Calculated properties

Calculations on Bi8B27O36F9 (P1) with r2SCAN+rVV10 yield a volume of 13.1 Å³ per atom. As measured, Cs2PdI2Br4 (I4/mmm) has a volume of 36.38 Å³/atom (diffraction). With HSEsol, we obtain for Cs2PdI2Br4 (Cmmm) a volume of 36.3 Å³ per atom. Calculations on CuAuI2 (P-42m) with r2SCAN+rVV10 yield a volume of 30.0 Å³ per atom. Calculations on Mn6Rh5Pt5Zn4 (P4/m) with DFT (PBE) yield a volume of 14.2 Å³ per atom. Calculations on NbVO5 (Cm) with r2SCAN meta-GGA yield a volume of 13.1 Å³ per atom. With r2SCAN+rVV10, we obtain for Ga2SnS4 (P3m1) a volume of 22.3 Å³ per atom. Calculations on KCaBi (F-43m) with r2SCAN meta-GGA yield a volume of 37.6 Å³ per atom. With r2SCAN meta-GGA, we obtain for LuMg2Rh (Cmcm) a volume of 20.6 Å³ per atom. Experiment gives MoPt2Si3 (Pmc21) a volume of 14.57 Å³/atom (293 K, diffraction). With r2SCAN meta-GGA, we obtain for MoPt2Si3 (Pmc2_1) a volume of 14.7 Å³ per atom. Calculations on RbPtAs (P2_1/c) (NM calculation) with r2SCAN meta-GGA yield a volume of 28.1 Å³ per atom. Calculations on Li10Hg2S7 (Fmm2) with DFT-LDA yield a volume of 16.6 Å³ per atom. With r2SCAN meta-GGA, we obtain for FeCo3Pt (Cm) a volume of 12.1 Å³ per atom. When Mn3NiN (Pm-3m) is measured, the volume is 11.74 Å³/atom (diffraction). Calculations on Mn3NiN (P4/mmm) with r2SCAN meta-GGA yield a volume of 11.8 Å³ per atom. Calculations on ThPt2Cu (P6_3/mmc) with r2SCAN meta-GGA yield a volume of 19.4 Å³ per atom. With r2SCAN+rVV10, we obtain for GaAsO3 (Pnma) a volume of 10.5 Å³ per atom. Calculations on Co4NiPt (C2) with r2SCAN meta-GGA yield a volume of 11.6 Å³ per atom. Calculations on Li5AlGe2 (Pmmn) with DFT (PBE) yield a volume of 16.8 Å³ per atom. Calculations on ScTiN2 (R-3m) with r2SCAN meta-GGA yield a volume of 10.3 Å³ per atom. Experimentally, Ti3Ir (Pm-3n) has a volume of 15.64 Å³/atom (diffraction). With r2SCAN meta-GGA, we obtain for A15 Ti3Ir (Pm-3n) (no spin) a volume of 15.6 Å³ per atom. With r2SCAN+rVV10, we obtain for Na5MgSnSb (P-6m2) a volume of 27.9 Å³ per atom. With r2SCAN+rVV10, we obtain for TiICl2 (C2/m) a volume of 28.1 Å³ per atom. With r2SCAN meta-GGA, we obtain for CaB4 (Pnma) a volume of 9.8 Å³ per atom. Experimentally, GaSe (P-6m2) has a volume of 24.14 Å³/atom (diffraction). Calculations on GaSe (P-6m2) with DFT (PBE) yield a volume of 28.8 Å³ per atom. Calculations on LaSbTe (Pnma) with rev-vdW-DF2 yield a volume of 30.9 Å³ per atom. With r2SCAN+rVV10, we obtain for HS2O4Cl3 (P-1) a volume of 17.5 Å³ per atom. Calculations on PdTlPb2 (Cmce) with r2SCAN meta-GGA yield a volume of 25.6 Å³ per atom. Calculations on CsKBe2O3 (C2/m) with r2SCAN meta-GGA yield a volume of 18.0 Å³ per atom. With HSE06 hybrid DFT, we obtain for Li2Sr2W3O12 (P1) a volume of 15.0 Å³ per atom. Experiment gives TaNi2 (I4/mmm) a volume of 13.11 Å³/atom (diffraction). With DFT (PBE), we obtain for MoSi2-type TaNi2 a volume of 13.3 Å³ per atom. With r2SCAN meta-GGA, we obtain for Na2ZnH4 (Fddd) a volume of 12.7 Å³ per atom. With r2SCAN+U+rVV10, we obtain for VTcBr6 (P4_2/m) a volume of 29.8 Å³ per atom. Calculations on Li3NiOF3 (P4/mmm) with HSE06 hybrid DFT yield a volume of 8.5 Å³ per atom.